r2SCAN gives B20 MnSi [P213] a net magnetization of 1.0 μB per atom. Experiment gives it a saturation moment per atom of 0.2 μB (cubic B20, single crystal, SQUID magnetometry).